First-principles data

At the PBE+D4+U level, sphalerite (zinc monosulfide) (-1% [110] uniaxial strain) shows a harmonic mean of the directional hole effective masses of 0.406 m_e, a ΔE vs. the undeformed cell of 0.619 meV per atom and a uniaxial normal stress (compression negative) of -0.967 GPa. Measurements on unstrained ZnS (zincblende, F-43m) find a hole mass of 0.59 m_e (300 K).

At the DFT (PBEsol) level, Ni2P2Y (I4/mmm) shows an average DOS within approximately ±0.2 eV of the Fermi level of 0.298 states/eV per atom, an isotropic shear modulus μ (Hill approximation) of 93.59 GPa, an E_VRH of 235.4 GPa, a C11 of 289.1 GPa, a C12 of 71.71 GPa and a C13 of 117.7 GPa.

According to DFT (PBEsol), RbYS2 (R-3m) (+0.8% biaxial strain in the (0001) plane) has a unit-cell parameter a of 4.050 Å, a c-axis lattice parameter of 22.55 Å, a ρ_calc of 3.708 g/cm³, an average distance from each atom to its closest neighbor of 2.885 Å, a shortest S–neighbor distance in the first coordination shell of 2.752 Å and a first-shell S bond distance (max.) of 2.752 Å. Measurements on unstrained RbYS2 (R-3m) find a = 4.044 Å (X-ray diffraction).

According to EAM (force field), beta-cobalt monoaluminide has a mean atomic volume of 13.1 A^3/atom.

According to DFT (PBEsol), A15 GeMo3 has an isotropic shear modulus μ (Hill approximation) of 129.3 GPa, an E_VRH of 332.5 GPa, a C11 of 471.7 GPa, a C12 of 152.3 GPa, a C44 of 112.2 GPa and a Hill-averaged Poisson ratio of 0.286.

At the DFT (PBEsol) level, ReTi (Pm-3m) shows a unit-cell parameter a of 3.082 Å, a ρ_calc of 13.27 g/cm³, an average distance from each atom to its closest neighbor of 2.669 Å and a mean separation ⟨d⟩ between rhenium and its 8 closest neighbors of 2.669 Å. As measured, it has a = 3.104 Å (diffraction).

According to DFT (PBEsol), hcp Cd (P63/mmc) (at 2 GPa) has a lowest zone-center optical phonon frequency (negative if imaginary) of 41.11 1/cm.

At the DFT (PBE) level, hcp elemental magnesium (P63/mmc) shows a mean atomic volume of 22.9 A^3/atom. Experiment gives it a volume of 23.24 Å³/atom (diffraction).

According to DFT (PBEsol), GaP2Sb (R3m) has a mean atomic volume of 25.2 A^3/atom.

At the PET-OMAD-S (machine-learned potential) level, alpha2-GaTi3 shows a formation energy per atom of -0.35 eV/atom.

At the AM05 level, B2 ScCu (Pm-3m) shows an average DOS within approximately ±0.2 eV of the Fermi level of 0.674 states/eV per atom and an avg. Fermi velocity v_F of 4.852 10⁵ m/s.

At the DFT (PBEsol) level, N3VZr2 (P-3m1) (remark: doubtful) shows a formation energy per atom of -1.61 eV/atom.

According to DFT-LDA, BaHgO2 (R-3m) (-1% biaxial strain in the (0001) plane) has a ΔE vs. the undeformed cell of 0.974 meV per atom and an average in-plane stress (tensile positive) of -0.715 GPa.

According to DFT (PBE), B1 calcium monotelluride has a harmonic mean of the directional hole effective masses of 0.314 m_e.

At the DFT (PBEsol) level, Ba (Im-3m) shows a ρ_calc of 3.922 g/cm³ and a mean separation ⟨d⟩ between barium and its 8 closest neighbors of 4.227 Å. Experimentally, it has a density of 3.66 g/cm³.

At the rSCAN level, half-Heusler lithium zinc phosphide shows a theoretical minimum direct energy gap of 2.064 eV.